Simulation summary

tetragonal IrV, -0.75% (001) biaxial strain / PET-OMat-S (machine-learned potential) / atomic volume 13.8 Å3/atom [lab value: unstrained IrV (P4/mmm): volume = 14.00 Å³/atom (diffraction)]
Pd2Au (Immm), +6.75% shear strain between [100] and [010] / PET-MAD-S 1.6 (machine-learned potential) / strain energy per atom 14.48 meV per atom / shear stress component 4.359 GPa
GeSSe, sheet / PBE (remark: doubtful) / ionisation energy 6.01 eV
CdZnSe2 (P3m1), -1% uniaxial strain along [1-100] / PBEsol / atomic volume 25.1 Å3/atom